Computed values

formula & space group & case & functional & remark & result & experiment \\
\hline
InAl$_3$N$_4$ & Cm & - & a calculation of effective masses (r2SCAN on HSE06's structure, without spin-orbit coupling) & - & electron effective mass for density of states calculations 0.26 m0; DOS effective mass m$_d$* for holes 3.54 m0; mean hole effective mass m$_h$* 1.51 m0; minimum energy separation to the next conduction band for states near the CBM 2.03 eV; electron effective mass in the lightest direction 0.25 m0; electron effective mass in the heaviest direction 0.28 m0 & - \\
Cu$_2$CdSnSeS$_3$ & Cm & temperature: 300 & Boltzmann equation in PET-MAD, on a structure that the potential relaxed and DFT didn't & - & coherence (tunnelling) conductivity normalised to total κ$_L$ at room temperature (BTE, MLIP force constants) 2.63 %; fraction of the scattering of heat-carrying phonons arising from four-phonon (4ph) processes at room temperature in a Boltzmann transport calculation with a machine learning interatomic potential (MLIP) 20.2 %; MFP below which phonons contribute 50% of κ$_{lat}$ at room temperature (ML potential, BTE) 103.5 nm; κ$_L$ along a at room temperature (MLIP, BTE) 4.68 W/m-K; lattice thermal conductivity along the b axis at room temperature from the Boltzmann transport equation with a machine-learning potential 3.85 W/m-K; κ$_{ph}$ ∥ c (300 K, BTE, ML potential) 4.21 W/m-K & - \\
BaPdSi$_3$ & I4mm & - & the RPA on formation and cohesion (on r2SCAN's orbitals) & - & ΔE$_f$^RPA -0.47 eV atom⁻¹; RPA atomization energy per atom 4.23 eV atom⁻¹ & - \\
Rh$_6$Sn$_3$B$_2$Bi$_2$ & P$\bar{6}$2m & - & r²SCAN & - & theoretical density 10.34 g/cc; formation energy with respect to competing phases 308 meV atom⁻¹; E$_{coh}$ per atom 4.65 eV atom⁻¹; electronic DOS g(E$_F$) 0.42 per eV per atom & - \\
wurtzite-stannite Cu$_2$CdGeS$_4$ & Pmn2$_1$ & - & AMSET without the carriers' screening of phonons (r2SCAN's bands fitted to HSE06's, with spin-orbit coupling) & - & electron mobility at 600 K (AMSET) 141 cm² V⁻¹ s⁻¹; maximum n-type power factor at 600 K (AMSET) 6.1 μW/(cm K²); AMSET-predicted Seebeck coefficient α at 600 K for 10¹⁹ cm⁻³ electron doping -190 μV K⁻¹; maximum n-type thermoelectric figure of merit at 600 K for an assumed κ$_L$ 0.30; AMSET-calculated n-type mobility at 600 K along the axis with the second-highest mobility 138 cm² V⁻¹ s⁻¹; intrinsic electron–polar-phonon scattering rate at 600 K 54.1 per ps & - \\
CsAgZrTe$_3$ & P2$_1$/m & - & r2SCAN+rVV10 & - & lattice thermal conductivity κ$_a$ at room temperature from r2SCAN BTE calculations 0.50 W/m-K; lattice contribution to the thermal conductivity along b at room temperature (Boltzmann transport, r2SCAN meta-GGA) 1.54 W/m-K; κ$_L$ along c at room temperature (r2SCAN-BTE) 0.58 W/m-K; cutoff MFP giving half of the total lattice thermal conductivity at room temperature by the BTE with the r2SCAN meta-GGA 16.9 nm; lattice contribution to the thermal conductivity at room temperature (directional average, single isotope per element, r2SCAN + BTE) 0.93 W/m-K; τ$_{4ph}$⁻¹/τ$_{tot}$⁻¹ for heat-carrying modes (r2SCAN-BTE, T = 300 K) 10.7 % & - \\
Y$_4$Bi$_3$Te & I4/mmm & - & r²SCAN & - & resistivity × mean free path (ρλ) 31.6 10⁻¹⁶ Ω m²; resistivity × electron MFP, best axis 30.4 10⁻¹⁶ Ω m²; ρλ along the worst axis 34.3 10⁻¹⁶ Ω m²; degree of current spin polarization (negative when minority-spin dominated) 0.00 % & - \\
RbThF$_5$ & P2$_1$/c & - & PBE0 & - & computed minimum direct energy gap 9.98 eV; theoretical density 5.80 g/cc; formation energy with respect to competing phases 14 meV atom⁻¹ & - \\
Pr$_{12}$Ni$_6$Zn & Im$\bar{3}$ & - & r²SCAN & - & theoretical density 6.87 g/cc; formation energy with respect to competing phases 3 meV atom⁻¹; electronic DOS g(E$_F$) 0.82 per eV per atom & - \\
LaTi$_4$N$_6$ & Cmcm & - & r²SCAN & - & resistivity × mean free path (ρλ) 31.2 10⁻¹⁶ Ω m²; resistivity × electron MFP, best axis 15.8 10⁻¹⁶ Ω m²; ρλ along the worst axis 76.7 10⁻¹⁶ Ω m²; degree of current spin polarization (negative when minority-spin dominated) 0.00 % & - \\
LiHfS$_2$ & R3m & - & r2SCAN+rVV10 & - & cell volume per atom 17.6 Å3/atom & - \\
Zn$_3$MnS$_4$ & I$\bar{4}$2m & - & r2SCAN+rVV10 & - & bulk modulus K 76 GPa & - \\
MoTeS & P$\bar{3}$m1 & - & strained cells' levels (r2SCAN, without spin-orbit coupling) & - & deformation potential constant E$_1$ for electrons 1.7 eV & - \\
CuPdSbS$_3$ & P2$_1$2$_1$2$_1$ & (001) surface plane & r2SCAN+rVV10 & - & specific surface energy 0.46 J/m2 & - \\
Fe2B2O5 & P-1 & - & Boltzmann equation in r2SCAN+U & without scattering by spins & ratio of maximum to minimum directional lattice thermal conductivity at room temperature from the Boltzmann transport equation with r2SCAN+U 1.46; lowest directional κ$_L$ at room temperature (r2SCAN+U, phonon BTE) 3.13 W/m-K; κ$_l$,avg at room temperature from r²SCAN+U 3.78 W/m-K & - \\
Mg$_3$HgTe$_4$ & P$\bar{4}$3m & - & HSEsol & - & ε(0) 9.3 & - \\
Pd$_2$Au$_7$ & P$\bar{3}$1m & - & r²SCAN & - & cell volume per atom 16.9 Å3/atom & - \\
orthorhombic Ca$_2$Ge & - & (100) surface plane & r²SCAN & - & specific surface energy 0.74 J/m2 & - \\
La$_3$NiCl$_3$ & I4$_1$32 & - & r2SCAN+rVV10 & - & ΔH$_f$ -1.75 eV atom⁻¹ & - \\
Gd$_3$AuO$_6$ & P$\bar{1}$ & - & r²SCAN & - & modulus of elasticity in shear 62 GPa; Young modulus 162 GPa & - \\
Sc$_5$AsS$_5$ & C2/m & - & r²SCAN & - & phonon-limited resistivity at room temperature along the most conductive direction (r2SCAN, with any spin-orbit correction) 22.41 uOhm cm & - \\
Ti$_3$AlH$_3$ & Pm$\bar{3}$n & - & r²SCAN & - & computed E$_{gap}$ 0.00 eV & - \\
CuZn$_3$InS$_5$ & C222$_1$ & (041) surface plane & r²SCAN & - & specific surface energy 0.60 J/m2 & - \\
Bi$_3$Se$_2$S$_2$ & C2/m & - & r2SCAN+rVV10 & - & net magnetization 0.00 μB per atom & - \\
Ba2ZnGe2O7 & P-421m & - & derived from AMSET without the carriers' screening of phonons (r2SCAN's bands fitted to HSE06's, with spin-orbit coupling), and from the phonons' Boltzmann equation (r2SCAN) & - & figure of merit zT at 900 K and optimal electron doping, with κ$_l$ scaled from its 300 K value 0.167 & - \\
MgHgSe2 & I-42d & - & HSEsol & - & ε(0) 11.1 & - \\
orthorhombic perovskite BiInO$_3$ & Pna2$_1$ & - & r2SCAN's bands fitted to HSE06's (with spin-orbit coupling) & - & E$_g$ of the adopted band structure in HSE06 with spin-orbit interaction 3.83 eV & - \\
HP-Bi$_2$O$_3$ & - & - & r²SCAN & - & modulus of elasticity in shear 33 GPa; Young modulus 78 GPa & Bi2O3 (β (tetragonal)): Young's modulus = 90 GPa (490 nm film on fused quartz, (021) oriented, nanoindentation) \\
Ag$_2$InGaSe$_4$ & I$\bar{4}$ & - & r2SCAN+rVV10 & - & net magnetization 0.00 μB per atom & - \\
zinc blende CdS & F$\bar{4}$3m & temperature: 300, bands: hse06, carriers: holes, doping: 19 & phonons at Γ and the response to a field (r2SCAN+rVV10) & - & static relative permittivity supplied to AMSET 8.9; effective polar optical phonon energy 37 meV & - \\
sulvanite Cu3NbSe4 & P-43m & - & HSE & - & computed E$_{gap}$ 2.17 eV & band gap = 2.14 eV (powder, optical absorption) \\
TiMn$_2$Ga$_5$ & I4/mmm & - & r²SCAN & - & cell volume per atom 14.6 Å3/atom & - \\